Calculated properties

O6 Pd2 Ti1 (P$\bar{3}$1m, trigonal) was studied in r²SCAN (remark: doubtful), where its static dielectric constant ε$_{0}$ equals 42.3.

Within vdW-DF2, MgFe2SiP (I4mm) (on the lattice of CdFe2SiP) is found to have a near-Fermi-level density of states (DOS, window half-width ≈ 0.2 eV) of 0.808 states/eV per atom.

LaScZn2 (P4/mmm) was studied in GGA-PBEsol, where its minimum optical phonon frequency ω$_{min}$ at the Γ point (imaginary modes negative) equals 90.94 cm^-1.

Within r2SCAN+D3(BJ), Hf1 S5 Se1 Sn2 (P3m1, trigonal) (lattice fixed to that of HfTi$_{2}$S$_{5}$Se) is found to have a minimum optical phonon frequency ω$_{min}$ at the Γ point (imaginary modes negative) of 26.29 cm^-1.

Au1 Br5 Li4 (R3m, rhombohedral) was studied in r²SCAN, where its formation enthalpy equals -1.45 eV/atom.

Within LDA, Ag1 La2 Sn1 (Fm$\bar{3}$m, cubic) is found to have a near-Fermi-level density of states (DOS, window half-width ≈ 0.2 eV) of 1.076 states/eV per atom and an average Fermi velocity of 2.099 10⁵ m/s.

Within WC, SnTiGe2Te2 (P4mm) (+2.4% uniaxial strain along [001], other dimensions held) is found to have a theoretical energy gap of 0.00 eV.

O3 Rb2 Te1 (P321, trigonal) ((0001)-plane biaxial strain: +0.75%) was studied in r2SCAN+SOC, where its average volume per atom equals 23.2 Å3/atom. As measured, unstrained O3 Rb2 Te1 (C2/m) has a volume of 22.73 Å³/atom (diffraction).